Computed values

formula	space group	case	method	remark	calculated energy gap [eV]	measured
ordered AlAs0.6Sb0.4 (010) surface	Cm, No. 8	6.2 Å thick film	HSE	-	0.73	-
Fe2ZrSi2 (100) surface	I4/mmm, No. 139	3.8 Å thick film	optB88-vdW	-	0.00	-
HfPdSb (010) surface	Pnma, No. 62	4.4 Å thick film	HSE	-	0.00	-
Mg4Ag3Sn	R-3m	(11-20) surface, 9.5 Å film	HSEsol	-	0.00	-
MgCdHg2Te4	R3m	(11-20) surface, 6.9 Å film	HSE12	-	2.15	-
ScGeSe	P4/nmm	(100) surface, 9.2 Å film	HSE	-	0.00	-
CoNiW2P4	P-3m1	-	HISS	-	0.00	-
strontium zinc oxide	Pna21, No. 33	-	HSE	-	3.70	SrZnO2 (Pnma): band gap = 3.95 eV (nanostructure, optical absorption edge)
Hf2Ta3Si4 (010) surface	P21/c, No. 14	10.2 Å thick film	HSE	-	0.00	-
Zr2CuSi4	Cmcm, No. 63	-	HSE	-	0.00	-
Y8Co3IrPd2	Pm, No. 6	-	HSE	-	0.00	-
Nb2IrCo3 (10-10) surface	P63/mmc, No. 194	8.2 Å thick film	LDA	-	0.00	-
BiTe2Br4	P-1, No. 2	2D sheet, 2 layers thick	r2SCAN+rVV10	-	1.01	-
MgY2F8 (010) surface	C2/m, No. 12	10.5 Å thick film	HISS	-	9.27	-
ScSbTe	Pnma, No. 62	-	r²SCAN	doubtful: the gap is so narrow that the bands may be crossed or inverted	0.12	-
TaIr2Cu (100) surface	I4/mmm, No. 139	7.9 Å thick film	HSE	-	0.00	-